At the DFT-PBEsol level, PtTiSi₂ [Pmmm, No. 47] shows a near-Fermi-level density of states (DOS, window half-width ≈ 0.2 eV) of 0.544 states/eV per atom, an average vF of 4.472 10⁵ m/s, an arithmetic mean of the Voigt and Reuss shear moduli of 34.31 GPa, a Hill-averaged Young's modulus of 96.68 GPa, a Hill-averaged Poisson ratio of 0.409 and an isotropic aggregate VP of 5.000 km/s.

According to DFT (LDA), zinc-blende GaN [F-43m] (+1.6% uniaxial strain along [110]) has an atomic volume of 11.6 Å³ per atom. As measured, unstrained GaN (P63mc) has a volume of 11.52 Å³/atom (diffraction).

According to DFT-PBEsol, Zn₄PbTe₅ [I-4m2, No. 119] has an atomic volume of 30.9 Å³ per atom.

According to hybrid DFT (HSE06), ordered Mg₀.₂₅Zn₀.₂₅Hg₀.₅Se₀.₂₅Te₀.₇₅ [Aem2, No. 39] has an E_form of -0.60 eV/atom.

According to N12, TaSr₂NO₃ [Immm, No. 71] (+3% (001) biaxial strain, out-of-plane dimension fixed) has an E(ε) − E(0) of 25.91 meV atom⁻¹ and a mean in-plane stress σ∥ (positive = tensile) of 9.263 GPa.

At the DFT-PBEsol level, PtNi [P2/m, No. 10] (uniaxial strain ε = +2% along [001]) shows a net magnetization of 0.50 μ_B/atom. Measurements on unstrained Ni0.5Pt0.5 (alloy, Fm-3m) find a saturation moment per atom of 0.22 μB (average moment per atom).

At the HSE06+D3(BJ) level, V₃TiTe₈ [R-3m, No. 166] (↑↑↓) shows a calculated bandgap of 0.00 eV.

At the r2SCAN+D3(BJ) level, silicon tetrahydride [C2/c, No. 15] (at 8 GPa) shows a median energy of optical transitions of 8.587 eV.

At the DFT (r2SCAN) level, ordered Ba₀.₅Ca₀.₅Al₂Se₂Te₂ [C222, No. 21] (uniaxial strain ε = +0.75% along [010]) shows a longest Al–neighbour distance in the first coordination sphere of 2.656 Å and a mean lateral strain ε_lat of -0.154 %.

According to r2SCAN+SOC, Zn₄CuPd [C2/m, No. 12] has a calculated bandgap of 0.00 eV.

According to HSEsol, ZnNa₂Br₄ [Cmmm, No. 65] has a calculated bandgap of 4.36 eV.

According to DFT (r2SCAN), CrB2 [Cmmm] (spins up-up-down-down) has a net magnetization of 0.00 μ_B/atom.

According to hybrid DFT (HSE06), Cr₂MnSiSe₆ [R3, No. 146] (-2% isotropic strain within the (0001) plane) has a unit-cell edge length a of 6.281 Å, a cell length c of 17.59 Å, a ρ of 5.478 g/cm^3, an average nearest-neighbor distance of 2.470 Å, a shortest bond length from Mn to its first coordination sphere of 2.568 Å and a longest Mn–neighbour distance in the first coordination sphere of 2.716 Å.

At the DFT (r2SCAN) level, sphalerite-type cadmium(II) selenide shows an elastic stiffness constant C44 of 22.69 GPa, a Hill-averaged Poisson ratio of 0.366, an isotropic aggregate VP of 3.635 km/s, a transverse acoustic velocity vT in polycrystalline form of 1.670 km/s and a Debye temperature from elastic wave velocities of 182.5 K. When CdSe (P63mc) is measured, the Poisson's ratio is 0.37, the longitudinal speed of sound is 3.86 km/s (300 K), the transverse speed of sound is 1.622 km/s (polycrystal, 295 K, ultrasonic pulse-echo) and the Debye temperature is 180 K.

At the HSE12s+SOC level, Pt₃ZrSr₂Sb₄ [P-4m2, No. 115] (+2.4% (001) biaxial strain, out-of-plane dimension fixed) shows a near-Fermi-level density of states (DOS, window half-width ≈ 0.2 eV) of 0.347 states/eV per atom.

According to HSE06+D3(BJ), W₃TaS₅Te₃ [Pm, No. 6] (remark: doubtful: it includes the strain energy of another functional's geometry) has an E_form of -0.69 eV/atom.

At the DFT (r2SCAN) level, Al₅Co₃PtIr [P4mm, No. 99] shows an atomic volume of 12.4 Å³ per atom.

At the r2SCAN+rVV10 level, C₁₈H₁₀Cl₂N₂O₄ [P2₁/c, No. 14] (at 3 GPa) shows an atomic volume of 8.8 Å³ per atom. In the lab, C18H10Cl2N2O4 (P21/c) at ambient pressure shows a volume of 10.73 Å³/atom (300 K, diffraction).

At the MACE-MPA-0 (machine-learned potential) level, IrTiGe [P-6m2, No. 187] shows a bulk modulus B of 200 GPa.

According to DFT-PBEsol, VMg₂O₃ [C2/m, No. 12] has a ρ of 4.381 g/cm^3, an average nearest-neighbor distance of 2.071 Å, a unit-cell edge length a of 5.022 Å, a cell parameter along the b axis of 2.998 Å, a cell length c of 7.428 Å and a β (conventional cell) of 90.44 °.

At the DFT (LDA) level, Ag₂Au₇ [P-31m, No. 162] shows a calculated bandgap of 0.00 eV.

At the mTASK level, C₆H₅ClN₂O₂ [Pc, No. 7] (at 1.5 GPa) shows a calculated bandgap of 1.87 eV.

At the DFT (r2SCAN) level, barium titanium oxide [Amm2, No. 38] (+3% shear deformation between [010] and [100]) (remark: doubtful) shows a direction-averaged hole mass mh (harmonic mean) of 1.278 m0.

According to DFT (LDA), TaLu₂LaO₇ [Cmcm, No. 63] has a direction-averaged hole mass mh (harmonic mean) of 1.432 m0.

At the hybrid DFT (HSE06) level, ordered Ba₀.₅Sr₀.₅Al₂S₄ [C222, No. 21] (+2% isotropic strain within the (100) plane) shows a unit-cell edge length a of 5.890 Å, a cell parameter along the b axis of 10.99 Å, a cell length c of 11.07 Å, a ρ of 2.731 g/cm^3, an average nearest-neighbor distance of 2.395 Å and a shortest bond length from Sr to its first coordination sphere of 3.189 Å.

At the DFT-PBEsol level, ordered GaO₃Br₀.₅Cl₀.₅ [R3m, No. 160] shows a direction-averaged hole mass mh (harmonic mean) of 2.689 m0, an arithmetic mean of the Voigt and Reuss shear moduli of 10.12 GPa, a Hill-averaged Young's modulus of 25.21 GPa, an elastic stiffness constant C11 of 45.55 GPa and an elastic stiffness constant C12 of 17.66 GPa.

According to vdW-DF, SrKGeO₃F [P-6m2, No. 187] (remark: doubtful) has a direction-averaged hole mass mh (harmonic mean) of 1.562 m0.

At the DFT-PBEsol level, AlW₆Mo [R-3m, No. 166] shows a near-Fermi-level density of states (DOS, window half-width ≈ 0.2 eV) of 0.546 states/eV per atom, an arithmetic mean of the Voigt and Reuss shear moduli of 117.6 GPa, a Hill-averaged Young's modulus of 310.1 GPa, an elastic stiffness constant C11 of 455.3 GPa, an elastic stiffness constant C12 of 216.7 GPa and an elastic stiffness constant C13 of 185.6 GPa.

According to DFT (r2SCAN), Si3Ge5O16 [P1] (at 3 GPa) has a longest Si–neighbour distance in the first coordination sphere of 1.633 Å and a volume change of -3.637 %.

According to hybrid DFT (HSE06), Mg₂ZnTi [P4/mmm, No. 123] has an atomic volume of 18.0 Å³ per atom.

According to rev-vdW-DF2, elemental sulfur [Pnnm, No. 58] (-3% isotropic strain within the (001) plane) (remark: doubtful) has a direction-averaged hole mass mh (harmonic mean) of 1.336 m0.

According to DFT (r2SCAN), sodium chromate(VI) [R-3, No. 148] (-1% isotropic strain within the (0001) plane) has a calculated bandgap of 3.24 eV.